Computed values

formula & space group & system & method & remark & result & measured \\
\hline
Pb$_2$TiSnO$_6$ & Fm$\bar{3}$m & - & MACE-MPA-0 (machine-learned potential) & without LO-TO splitting & highest optical phonon frequency at Γ 746 cm^-1 & - \\
In2Al4As5P & P3m1 & - & GFN1-xTB (tight binding) & without LO-TO splitting & highest optical phonon frequency at Γ 396 cm^-1 & - \\
N & P63/mmc & - & DSH & - & calculated energy band gap 14.75 eV & N2 (Pa-3): optical gap = 8.5 eV (film, 6 K, VUV absorption) \\
NiCuAl & Imma & under 4.5 GPa & rVV10 & - & volume 12.5 Å^3/atom & - \\
arsenic dioxide & C2/m & - & r2SCAN+D3(BJ) & doubtful & reciprocal of the direction-averaged inverse hole effective mass 0.973 m_0 & - \\
Hf$_4$AlC$_3$ & P6$_3$/mmc & (11$\bar{2}$0) in-plane biaxial strain of +1% & GGA-PBEsol & - & volume 14.6 Å^3/atom & - \\
vacancy-ordered double perovskite cesium hexabromotellurate(IV) & - & - & GGA-PBEsol & - & calculated minimum direct band gap 2.187 eV & - \\
ZnAuAg$_3$ & Cm & Cm ordering, 56% unlike pairs & HSE & - & calculated energy band gap 0.00 eV & - \\
SiC & P3m1 & +1% uniaxial strain along [1-100] & LDA & - & CBM effective mass 0.35 m_0 & unstrained SiC (6H, P63mc): electron mass = 0.61 m_e \\
Pb$_2$Zn$_3$S$_2$Se$_3$ & Imm2 & lattice parameters set to Cd$_2$Zn$_3$S$_2$Se$_3$ values & HSE & - & calculated energy band gap 0.52 eV & - \\
Nb$_4$Mo$_3$Ni$_2$ & P$\bar{3}$m1 & lattice parameters set to Nb$_4$Mo$_3$Ru$_2$ values & MS-PBEl & - & DOS near E$_F$ (about ±0.2 eV) 1.177 states/eV per atom & - \\
AgCuSnTe3 & P21/m & +0.8% uniaxial strain along [100] & GGA-PBEsol & - & volume 25.3 Å^3/atom & - \\
PtZn2Ag2 & Cm & - & PET-OMAD-S (machine-learned potential) & - & volume 15.0 Å^3/atom & - \\
SrBi$_2$TiO$_6$ & R3 & - & SCAN & - & strong-absorption onset (α = 10 μm⁻¹) 3.160 eV; reflectance (589 nm) 20.56 %; refractive index at a wavelength of 589 nm 2.659; optical extinction coefficient at a wavelength of 589 nm 0.000; refractive index at a wavelength of 193 nm 1.989; optical extinction coefficient at a wavelength of 193 nm 1.837 & - \\
Pd$_3$S & Cmcm & (010) in-plane biaxial strain of -2% & MACE-MPA-0 (machine-learned potential) & - & strain energy per atom 5.703 meV/atom; average in-plane stress (tensile positive) -2.951 GPa & - \\
Be2Mg3SSe4 & I-4m2 & - & r²SCAN & without LO-TO splitting & highest optical phonon frequency at Γ 527 cm^-1 & - \\
Pt$_5$NiZn$_4$ & P4/mmm & - & PET-OMat-S (machine-learned potential) & - & volume 14.4 Å^3/atom & - \\
InB$_3$Al$_4$N$_8$ & R3m & - & GGA-PBEsol & - & calculated minimum direct band gap 0.780 eV & - \\
CsSiH & P2$_1$/m & - & HSE03 & - & calculated minimum direct band gap 1.433 eV & - \\
CsRb3Gd4Se8 & R-3m & - & HSE & - & elastic stiffness coefficient c$_{44}$ 21.49 GPa; largest on-site spin moment 7.038 Bohr magnetons; ν$_{VRH}$ 0.245; longitudinal sound speed in the polycrystalline material 3.521 km s⁻¹; polycrystalline shear wave velocity 2.046 km s⁻¹; elastic Debye temperature θ$_D$ 212.8 K & - \\
Ge$_4$H$_8$N$_2$S$_2$ & C2/c & - & rVV10 & - & calculated minimum direct band gap 2.275 eV & - \\
NbMo3CN3 & P3m1 & +2.4% biaxial strain in the (0001) plane, other dimensions held & AM05 & - & DOS near E$_F$ (about ±0.2 eV) 0.368 states/eV per atom & - \\
Cd$_4$Sn$_3$S$_7$ & Imm2 & - & GGA-PBEsol & - & formation energy from the elements -0.51 eV per atom & - \\
Hf$_4$BO$_3$ & Pm$\bar{3}$m & lattice parameters set to Hf$_4$BN$_3$ values & GGA-PBEsol & - & DOS near E$_F$ (about ±0.2 eV) 0.423 states/eV per atom; Hill shear modulus 94.64 GPa; polycrystalline Young's modulus (Hill) 248.2 GPa; elastic stiffness coefficient c$_{11}$ 468.5 GPa; elastic stiffness coefficient c$_{12}$ 94.57 GPa; elastic stiffness coefficient c$_{44}$ 57.77 GPa & - \\